Q: What does SevenNet-l3i5 (machine-learned potential) give for monoclinic B6N5P (Cm)?
A: The incompressibility is 308 GPa.

Task: estimate the DFT (LDA) result for Sn2CGe (P3m1).
Answer: incompressibility 81 GPa

Task: estimate the SevenNet-l3i5 (machine-learned potential) result for hexagonal Re6IrPd (P-6m2).
Answer: incompressibility 348 GPa

Q: What does SevenNet-l3i5 (machine-learned potential) give for trigonal ordered HgSe0.25Te0.75 (P3m1)?
A: The incompressibility is 35 GPa.

Task: estimate the DFT (r2SCAN) result for B2 LuAu (Pm-3m).
Answer: incompressibility 106 GPa

Q: What does MACE-MPA-0+D3(BJ) (machine-learned potential) give for monoclinic SnGeSi2O8 (P2/m)?
A: The incompressibility is 244 GPa.

When MgO (Fm-3m) is measured, the bulk modulus is 167 GPa (room temperature or extrapolated to static limit).
Q: What does PET-OMat-S (machine-learned potential) give for wurtzite MgO (P63mc)?
A: The incompressibility is 111 GPa.

When BN (P63mc) is measured, the bulk modulus is 400 GPa (wurtzite, 300 K).
Q: What does GFN1-xTB (tight binding) give for wurtzite BN?
A: The incompressibility is 388 GPa.

Q: What does PET-MAD-S 1.6 (machine-learned potential) give for rhombohedral ordered HfGe0.75Sn0.25 (R3m) (remark: doubtful: it relaxed to a cell whose proportions differ from the given one's by over 8%)?
A: The incompressibility is 110 GPa.

Experiment gives unstrained GaP (F-43m) a bulk modulus of 88.3 GPa.
Task: estimate the DFT-PBE result for GaP (at the lattice parameters of GaAs).
Answer: incompressibility 39 GPa

As measured, unstrained NbSe2 (P63/mmc) has a bulk modulus of 41 GPa.
Q: What does rev-vdW-DF2 give for trigonal NbSe2 (P-3m1) (at the lattice parameters of NbS2)?
A: The incompressibility is 99 GPa.

Task: estimate the MACE-MPA-0+D3(BJ) (machine-learned potential) result for rhombohedral CdZnSSe (R3m).
Answer: incompressibility 60 GPa

Task: estimate the Stillinger-Weber (force field) result for CdZn5Se3Te3 (P3m1).
Answer: incompressibility 68 GPa

Experimentally, C (Fd-3m) has a bulk modulus of 442 GPa (diamond, ultrasonic measurement).
Q: What does DFT (r2SCAN) give for cubic diamond (C)?
A: The incompressibility is 456 GPa.

Task: estimate the DFT-PBE result for cubic In4PN3 (P-43m).
Answer: incompressibility 98 GPa

Q: What does MACE-MPA-0 (machine-learned potential) give for monoclinic B4P2AsSb (Cm)?
A: The incompressibility is 152 GPa.

Task: estimate the PET-OMat-S (machine-learned potential) result for tetragonal Cr2Cu2C (P4/mmm) (remark: not the ground state).
Answer: incompressibility 141 GPa

Experimentally, ScF3 (Pm-3m) has a bulk modulus of 60 GPa (powder, high-pressure diffraction in silicone oil).
Q: What does PET-MAD-S 1.6 (machine-learned potential) give for ReO3-type ScF3?
A: The incompressibility is 95 GPa.

Q: What does PET-OMat-S (machine-learned potential) give for orthorhombic TaMnB4 (Pmmm)?
A: The incompressibility is 262 GPa.

Task: estimate the PET-OMAD-S (machine-learned potential) result for orthorhombic Ti2Nb2CN3 (Pmmm).
Answer: incompressibility 277 GPa

Task: estimate the DFT-PBE result for tetragonal Hf2Si2PBr (P4mm) (at the lattice parameters of Hf2Si2PCl).
Answer: incompressibility 135 GPa

Q: What does PET-OMat-S+D3(BJ) (machine-learned potential) give for monoclinic WMoSSe3 (Cm)?
A: The incompressibility is 56 GPa.

Q: What does MACE-MPA-0 (machine-learned potential) give for trigonal AgNi (P3m1)?
A: The incompressibility is 115 GPa.

Task: estimate the MACE-MPA-0 (machine-learned potential) result for monoclinic In5GaAs6 (Cm).
Answer: incompressibility 53 GPa